{"compound": "EuIr4B4", "space_group": "P4_2/n, #86", "method": "r²SCAN", "net magnetic moment μ [μB per atom]": 0.00}
{"compound": "Ba5P2Br4", "space_group": "C2/m, #12", "method": "r²SCAN", "net magnetic moment μ [μB per atom]": 0.00}
{"compound": "GaAlGe2Te2", "space_group": "R3m, #160", "method": "r²SCAN", "electronic contribution to the dielectric constant from r2SCAN": 9.23}
{"compound": "K2NiP2", "space_group": "Cmcm", "method": "r²SCAN", "density ρ [g/cc]": 2.71, "ΔE vs. competing phases [meV per atom]": -48, "cohesion energy [eV atom⁻¹]": 3.21}
{"compound": "anhydrous calcium sulfate (CaSO4)", "space_group": "P4_2/mcm, #132", "method": "r²SCAN", "E_f [eV atom⁻¹]": -2.19, "lab value": "CaSO4 (Cmcm): formation enthalpy = -1425.2 kJ/mol, or -2.4619 eV/atom (single crystal, 298 K)"}
{"compound": "LaTh2PS4", "space_group": "P2_12_12_1, #19", "method": "r²SCAN+rVV10", "net magnetic moment μ [μB per atom]": 0.00}
{"compound": "CaEu2H6", "space_group": "P-6, #174", "method": "r²SCAN", "atomic volume [Å^3/atom]": 12.8}
{"compound": "LiCuF4", "space_group": "P2_1/c, #14", "method": "r²SCAN+rVV10", "atomic volume [Å^3/atom]": 10.5}
{"compound": "ZrI2Cl2", "space_group": "Cmmm", "method": "GGA-PBE", "atomic volume [Å^3/atom]": 40.0}
{"compound": "KFe4AsTe3", "space_group": "Amm2, #38", "method": "r²SCAN+rVV10", "maximum local magnetic moment [μ_B]": 3.04, "saturation magnetization [T]": 0.00, "lowest energy among non-FM spin configurations, referenced to FM [meV per magnetic atom]": -182}
{"compound": "strontium yttrium tantalate (Sr2YTaO6)", "space_group": "R-3, #148", "method": "HSE", "atomic volume [Å^3/atom]": 14.1, "lab value": "Sr2YTaO6 (P21/c): volume = 14.04 Å³/atom (293 K, diffraction)"}
{"compound": "copper monobromide (CuBr)", "space_group": "Cmme, #67", "method": "HSE06+D3", "atomic volume [Å^3/atom]": 24.0, "lab value": "CuBr (F-43m): volume = 23.03 Å³/atom (diffraction)"}
{"compound": "Cs2RhN2", "space_group": "P-3m1, #164", "method": "r²SCAN", "atomic volume [Å^3/atom]": 28.0}
{"compound": "BaAgSeF", "space_group": "P4/nmm, #129", "method": "r²SCAN+rVV10", "atomic volume [Å^3/atom]": 22.0}
{"compound": "double perovskite barium calcium tungsten oxide", "space_group": "Fm-3m, #225", "method": "an optimally tuned hybrid (PBE-based, with a spin-orbit correction)", "calculated band gap indirectness (E_dir − E_g) from the optimally tuned hybrid [eV]": 0.06}
{"compound": "iridium trisilicide (IrSi3)", "space_group": "P6_3mc, #186", "method": "r²SCAN", "atomic volume [Å^3/atom]": 15.0, "lab value": "volume = 13.57 Å³/atom (diffraction)"}
{"compound": "Rb2SnTe5", "space_group": "I4/mcm, #140", "method": "r²SCAN+rVV10", "density ρ [g/cc]": 5.28, "ΔE vs. competing phases [meV per atom]": -25, "cohesion energy [eV atom⁻¹]": 2.87, "lab value": "Rb2SnTe5 (tetragonal): density = 5.31 g/cm³ (X-ray density)"}
{"compound": "Lu5IrSb2", "space_group": "I4/mcm", "method": "r²SCAN", "density ρ [g/cc]": 10.82, "ΔE vs. competing phases [meV per atom]": 29, "cohesion energy [eV atom⁻¹]": 5.19, "total DOS at the Fermi energy [per eV per atom]": 0.46}
{"compound": "RbMnF4", "space_group": "P4/mmm, #123", "method": "r²SCAN+U", "E_f [eV atom⁻¹]": -2.93}
{"compound": "CsCl-type cadmium(II) selenide", "method": "r²SCAN+rVV10", "density ρ [g/cc]": 7.35, "ΔE vs. competing phases [meV per atom]": 588, "cohesion energy [eV atom⁻¹]": 2.15, "total DOS at the Fermi energy [per eV per atom]": 0.74, "lab value": "CdSe (P63mc): cohesive energy = 108.8 kcal/mol (atomization energy per formula unit); CdSe (cadmoselite, wurtzite type, P63mc): density = 5.66 g/cm³ (X-ray density)"}
{"compound": "UGeO4", "space_group": "I41/a", "method": "r²SCAN+U", "modulus of rigidity (G) [GPa]": 73, "elastic modulus (E) [GPa]": 194}
{"compound": "LiNi2FeO4", "space_group": "P2/m, #10", "method": "r²SCAN+U", "maximum local magnetic moment [μ_B]": 3.93, "saturation magnetization [T]": 0.81, "lowest energy among non-FM spin configurations, referenced to FM [meV per magnetic atom]": -97}
{"compound": "Li3FeN2", "space_group": "Ibam", "method": "r²SCAN", "E_f [eV atom⁻¹]": -0.56}
{"compound": "Fe2AsF3", "space_group": "P-1, #2", "method": "r²SCAN+U", "maximum local magnetic moment [μ_B]": 3.34, "saturation magnetization [T]": 0.00, "lowest energy among non-FM spin configurations, referenced to FM [meV per magnetic atom]": -32.7}